Simulation summary

Q: What does r2SCAN+rVV10 give for Sr₈Fe₂Sb₂S₇ (C2/m)?
A: The volume is 26.7 Å³/atom.

Task: estimate the r2SCAN meta-GGA result for Li₂ZnGe (F4̄3m).
Answer: volume 14.2 Å³/atom
As measured, Li2ZnGe (F-43m) has a volume of 14.28 Å³/atom (diffraction).

Q: What does HSE06 hybrid DFT give for RbVF₃ (Pm3̄m)?
A: The calculated least direct gap is 4.30 eV and the density is 4.34 g/cm³.

Q: What does r2SCAN with independent particles and HSE06's gap, at long wavelengths give for Li₃Mg₂ZnN₃ (Imm2) (gap: HSE06, wavelength: 400, thickness: 500)?
A: The long-wave refractive index by independent particles is 2.15 and the long-wave birefringence by independent particles is 0.006.

Task: estimate the r2SCAN+U result for YbCoO₃ (Pnma) (remark: the magnetic order is undecided).
Answer: largest atomic moment 0.94 μB and magnetisation 0.23 T

Task: estimate the r2SCAN+rVV10 result for BaFeCu5Sb2 (P4/mmm).
Answer: magnetic moment 0.00 μB/atom

Q: What does r2SCAN meta-GGA give for CsBaNpZrO₆ (P4/nmm)?
A: The largest atomic moment is 1.84 μB, the magnetisation is 0.00 T and the lead of parallel spins over the best other order is -12 meV per magnetic atom.

Q: What does r2SCAN+rVV10 give for MoS₂ (C2/m)?
A: The formation energy is -0.81 eV/atom.
Measurements on MoS2 (2H, P63/mmc) find a formation enthalpy of -276.14 kJ/mol (298 K).

Task: estimate the r2SCAN+rVV10 result for AgBiF₇ (Imma).
Answer: volume 17.0 Å³/atom

Q: What does r2SCAN meta-GGA give for LiMo₂O₄ (R3m) (remark: the magnetic order is undecided)?
A: The largest atomic moment is 1.17 μB, the magnetisation is 0.00 T, the size of the spin polarisation at Fermi level is 0.0 % and the lead of parallel spins over the best other order is -4 meV per magnetic atom.

Q: What does r2SCAN meta-GGA give for cubic perovskite KCaH₃?
A: The calculated band gap is 3.80 eV.

Q: What does HSE06 hybrid DFT give for RbGeH₃ (P2₁/m)?
A: The calculated least direct gap is 3.30 eV.